parkerite (Ni3Bi2S2): calculated and measured properties

Volume: calculated: r2SCAN+rVV10 18.02 Å³/atom; r2SCAN 18.4 Å³/atom; PBE 18.72 Å³/atom; SevenNet-0 (machine-learned potential) 18.49 Å³/atom | measured: 18.28 Å³/atom (diffraction)
Band gap: calculated: r2SCAN+rVV10 0.00 eV; PBE 0.00 eV; r2SCAN 0.00 eV; PBEsol 0.00 eV; HSE06 with spin-orbit coupling 0.00 eV | measured: 0 eV (a metal, no gap)